GGA-PBE run on NbO6Pb2Ti (space group P4/mmm), (001) biaxial strain, ε = -1.5% finished: DOS within ~0.2 eV of E_F = 0.246 states/eV per atom, strain energy = 6.709 meV/atom, mean in-plane stress σ_∥ (positive = tensile) = -5.370 GPa
PET-OMat-S (machine-learned potential) run on MgHg4S4Se (space group R3m) finished: formation energy = -0.38 eV per atom
PET-OMAD-S (machine-learned potential) run on NbRu2Ti (space group Pmma), +2% biaxial strain in (001), no Poisson relaxation finished: strain energy = 17.04 meV/atom, mean in-plane stress σ_∥ (positive = tensile) = 8.811 GPa
GGA-PBE run on HfMoSi (space group Pnma) finished: lattice constant a = 6.958 Å, lattice constant b = 3.504 Å, cell length c = 8.205 Å, density = 10.04 g/cm3, average distance from each atom to its closest neighbor = 2.591 Å
GGA-PBEsol run on KMgN2Y (space group P-4m2), pressurized to 2 GPa finished: conduction-band effective mass = 0.33 mₑ
GGA-PBEsol run on AlNTa (space group P4/nmm) finished: formation energy = -0.70 eV per atom
GGA-PBE run on silicon(IV) oxide (space group P6_222), uniaxial strain ε = -3% along [1-100] finished: calculated minimum direct energy gap = 5.787 eV [expt.: unstrained SiO2 (P42/mnm): optical gap 8.75 eV (single crystal, 290 K, optical absorption threshold)]
LDA run on AlB3N4 (space group Pmm2) finished: atomic volume = 9.7 A^3/atom
SevenNet-l3i5 (machine-learned potential) run on Hf4Sn2SiGeO16 (space group P-4m2), -0.8% uniaxial strain along [110] finished: atomic volume = 12.4 A^3/atom
GGA-PBEsol run on GeNiPt3Si3 (space group Pm) finished: DOS within ~0.2 eV of E_F = 0.280 states/eV per atom
GGA-PBE run on rhombohedral IKO3 (remark: without LO-TO splitting) finished: highest-frequency Γ mode without LO–TO splitting = 708 cm-1
r²SCAN+D3(BJ) run on Ga2SeTe (space group P-6m2), pressurized to 1 GPa (remark: without LO-TO splitting) finished: highest-frequency Γ mode without LO–TO splitting = 304 cm-1
GGA-PBEsol run on Na2LiS3 (space group Amm2), +2% biaxial strain in the (001) plane finished: atomic volume = 20.6 A^3/atom
GGA-PBE run on PtZn2 (space group Fm-3m) finished: DOS within ~0.2 eV of E_F = 0.290 states/eV per atom, average Fermi velocity = 10.41 10⁵ m/s, arithmetic mean of the Voigt and Reuss shear moduli = 12.54 GPa, isotropic Young's modulus in the Voigt–Reuss–Hill (VRH) scheme = 36.16 GPa, elastic stiffness constant C11 = 117.7 GPa, elastic stiffness constant C12 = 97.73 GPa
PBE+D3 run on MgZnCl4 (space group Cmmm) finished: conduction-band effective mass = 0.35 mₑ
rSCAN run on AgAuLi2Sn2 (space group P-6m2) (remark: doubtful: it includes the strain energy of another functional's geometry) finished: formation energy = -0.30 eV per atom
GGA-PBE run on CNbSiW (space group P4/mmm) finished: atomic volume = 13.7 A^3/atom
HSE run on BePS3, 2D sheet finished: electron affinity = 3.56 eV
GGA-PBE run on Mn2AlGa2 (space group Cmmm) (remark: doubtful) finished: lattice constant b = 13.73 Å
CHGNet 0.3.0 (machine-learned potential) run on 14H-carborundum (space group P3m1) finished: atomic volume = 10.5 A^3/atom [expt.: volume 10.35 Å³/atom (diffraction)]
PET-OMAD-S (machine-learned potential) run on Al4InSb5 (space group R3m) finished: arithmetic mean of the Voigt and Reuss shear moduli = 27.02 GPa, isotropic Young's modulus in the Voigt–Reuss–Hill (VRH) scheme = 68.57 GPa, elastic stiffness constant C11 = 91.05 GPa, elastic stiffness constant C12 = 31.18 GPa, elastic stiffness constant C13 = 25.94 GPa, elastic stiffness constant C33 = 96.67 GPa
GGA-PBEsol run on 2H-copper(I) aluminate finished: lattice constant a = 2.849 Å, cell length c = 11.29 Å, density = 5.128 g/cm3, average distance from each atom to its closest neighbor = 1.868 Å, minimum first-shell distance around Cu = 1.855 Å, maximum first-shell bond length around copper = 1.855 Å [expt.: a = 2.858, c = 11.293 Å (diffraction); CuAlO2 (rhombohedral, R-3m): density 5.104 g/cm³ (X-ray)]
PET-OMat-S (machine-learned potential) run on C2Mg2Ni4RhRu (space group I4/mmm) finished: elastic stiffness constant C44 = 75.20 GPa
GGA-PBEsol run on Ga2In2Se3Te (space group Fmm2), shear strain of +3.6% between the [010] and [001] directions finished: strain energy = 1.206 meV/atom, τ = 0.505 GPa